First-principles data

| Compound | Symmetry | System | Method | Remark | Volume [Å³/atom] | experiment |
|---|---|---|---|---|---|---|
| GaAlBAs3 | Cm | - | HSE06 | - | 19.5 | - |
| Mg8Pt4Pd2LiZn | P2/m | - | BEEF-vdW | - | 16.6 | - |
| Ti8MnWCo2 | C2/m | - | r2SCAN | - | 14.7 | - |
| LaPt2As | I-42d | - | r2SCAN-L | - | 25.0 | - |
| Ca2Ag7AuP4 | Pm | +2.4% biaxial strain in the (001) plane | SevenNet-l3i5 (machine-learned potential) | - | 19.6 | - |
| Li2Si3O7 (lithium trisilicate) | Pbcm | +0.8% uniaxial strain along [100] | rigid-ion Morse (force field) | - | 12.3 | unstrained Li2Si3O7 (Pbcm): volume 11.95 Å³/atom (298 K, diffraction) |
| TiTa2SiC4 | R3m | - | SevenNet-l3i5 (machine-learned potential) | - | 10.3 | - |
| Ca4MgCdP2As2 | Cm | - | PET-MAD-S 1.6 (machine-learned potential) | - | 24.5 | - |
| Ga5Al3Se5S3 | P3m1 | at 3 GPa | PET-OMat-S+D3(BJ) (machine-learned potential) | - | 21.6 | - |
| HgCd4Se2Te3 | R3m | - | MACE-MPA-0+D3(BJ) (machine-learned potential) | - | 32.7 | - |
| Mn3CoNi4 | I4/mmm | - | SevenNet-0 (machine-learned potential) | doubtful: it relaxed to a cell whose proportions differ from the given one's by over 8% | 11.8 | - |
| W3S2Se4 | P3m1 | +1.5% uniaxial strain along [11-20] | rev-vdW-DF2 | - | 20.5 | - |
| AlB3N3As | Pm | - | rev-vdW-DF2 | - | 10.1 | - |
| MgHg2Zn2S5 | C2221 | - | PBEsol | - | 22.3 | - |
| Mn3AlB4 | Pmmm | - | PBEsol | - | 8.3 | - |
| EuNi | Cmcm | - | PET-OMat-S (machine-learned potential) | - | 22.5 | - |
| Cu2ZnSnS3Se | Cc | +3% biaxial strain in the (001) plane | SG4 | - | 20.8 | - |
| LaTeO | Cmce | +1% biaxial strain in the (001) plane | r2SCAN | - | 24.0 | - |
| Ca2ZnSO6 | R-3 | - | PBEsol | - | 10.1 | - |
| SrZrO3 (SZO) | Cmcm | - | HSE06 | - | 13.9 | SrZrO3 (Pnma): volume 13.79 Å³/atom (diffraction) |
| La2PdPtIn2N2 | P21/m | - | PET-OMat-S (machine-learned potential) | - | 20.1 | - |
| Zr4TaGe3 | I4/mcm | - | HSE06 | - | 18.8 | - |
| L12 trinickel silicide | - | - | MACE-MPA-0 (machine-learned potential) | - | 10.8 | - |
| Cs4IrS4 | C2/m | +1.5% uniaxial strain along [100] | PET-OMat-S+D3(BJ) (machine-learned potential) | not the ground state | 35.0 | - |
| chalcopyrite AgInS2 | I-42d | +2.25% biaxial strain in the (001) plane | PET-OMAD-S (machine-learned potential) | - | 24.1 | unstrained AgInS2 (I-42d): volume 24.16 Å³/atom (diffraction) |
| SbCl5 (antimony pentachloride) | P63/mmc | at 1 GPa | r2SCAN+D4 | - | 28.9 | SbCl5 (P63/mmc) at ambient pressure: volume 32.43 Å³/atom (diffraction) |
| PdAl6 | P4/mmm | - | SevenNet-l3i5 (machine-learned potential) | - | 17.0 | - |
| YNi2Zn | Pmma | - | r2SCAN | - | 15.9 | - |
| Pd5Ag2Bi | I4/mmm | - | r2SCAN | - | 16.6 | - |
| Mo2As3 | C2/m | -0.8% biaxial strain in the (001) plane | PET-MAD-S 1.6 (machine-learned potential) | - | 17.6 | - |
| Co4Au | I4/m | spins ferromagnetic | r2SCAN | - | 12.2 | - |
| Ti7W5 | Cmmm | -3% biaxial strain in the (001) plane | PBEsol | - | 15.5 | - |